DFT results

Calculations on Sr2RuGa in R3m with HSE06 yield a V/N of 33.0 Å^3/atom.
With PET-MAD-S 1.6+D3(BJ) (machine-learned potential), we obtain for Cu2SiS3 in #36 a V/N of 17.2 Å^3/atom.
Calculations on Zn4CdMgO6 in #12 with r²SCAN yield a V/N of 10.3 Å^3/atom.
With PBEsol, we obtain for Zn2Au4YMg in #166 a V/N of 17.9 Å^3/atom.
Calculations on Ru2NbZr in #225 with PET-OMAD-S (machine-learned potential) yield a V/N of 16.1 Å^3/atom.
Calculations on Mo4W2Ta in #8 with PET-OMAD-S (machine-learned potential) yield a V/N of 15.7 Å^3/atom.
With r2SCAN+rVV10, we obtain for TiZrHfCo6Si6 in #42 a V/N of 12.9 Å^3/atom.
With HSE06, we obtain for PdNiPt4Ir6 in #2 a V/N of 14.2 Å^3/atom.
With EAM (force field), we obtain for NiPdPtMo in #99 (remark: doubtful: it relaxed to a cell whose proportions differ from the given one's by over 8%) a V/N of 14.2 Å^3/atom.
Calculations on TmMg in #221 with PBEsol yield a V/N of 27.6 Å^3/atom. Measurements on TmMg (Pm-3m) find a volume of 26.24 Å³/atom (diffraction).
With r²SCAN, we obtain for ordered BeMg2.5Zn0.5S4 in #5 a V/N of 19.9 Å^3/atom.
With rev-vdW-DF2, we obtain for Cu2BiF8 in C2/m a V/N of 13.6 Å^3/atom.
With PBEsol, we obtain for ordered CuAlSeTe0.5S0.5 in #1 a V/N of 21.7 Å^3/atom.
Calculations on RhTi2 in #139 with PBEsol yield a V/N of 14.9 Å^3/atom.
Calculations on PdYMg in #62 with PET-MAD-S 1.6 (machine-learned potential) yield a V/N of 21.8 Å^3/atom.
Calculations on AgPt in #166 with PET-OMat-S (machine-learned potential) yield a V/N of 16.4 Å^3/atom.
With PBEsol, we obtain for Co4ScLa3Ge2Si2 in #107 (remark: doubtful: it relaxed to a cell whose proportions differ from the given one's by over 8%) a V/N of 18.5 Å^3/atom.
Calculations on ordered CdS0.5Se0.5 in #156 with Stillinger-Weber (force field) yield a V/N of 26.2 Å^3/atom.
Calculations on HfY2As3 in #12 with PBEsol yield a V/N of 22.0 Å^3/atom.
With PET-OMAD-S (machine-learned potential), we obtain for BiInS2 in #11 a V/N of 26.2 Å^3/atom.
Calculations on Al2Se5 in #12 with rVV10 yield a V/N of 25.7 Å^3/atom.
With r2SCAN+D3(BJ), we obtain for ordered Al0.5Ga0.5Te in #8 a V/N of 30.9 Å^3/atom.
With r²SCAN, we obtain for BaSiN2 in I-42d a V/N of 14.4 Å^3/atom. Experimentally, BaSiN2 (Cmce) has a volume of 15.09 Å³/atom (150 K, diffraction).
With PBEsol, we obtain for AlKTe2 in #15 a V/N of 35.5 Å^3/atom.
With r²SCAN, we obtain for ordered Zr3Al0.5Ga0.5Se in #38 a V/N of 21.3 Å^3/atom.
With r²SCAN, we obtain for MoTa2O6 in #12 a V/N of 11.8 Å^3/atom.
Calculations on ordered LaZnAl0.25In0.75 in #6 with MACE-MPA-0 (machine-learned potential) yield a V/N of 25.1 Å^3/atom.
With PBEsol, we obtain for Rh6VTi5 in #71 a V/N of 14.2 Å^3/atom.
Calculations on Li3BiO4 in Fmmm with MACE-MPA-0+D3(BJ) (machine-learned potential) yield a V/N of 10.0 Å^3/atom.
Calculations on ScCuAg4 in R3m with r²SCAN yield a V/N of 17.4 Å^3/atom.
With PBEsol, we obtain for CuCa3N2S in #123 a V/N of 17.3 Å^3/atom.
With r²SCAN, we obtain for BiNb2Zr2Sb in #63 a V/N of 21.8 Å^3/atom.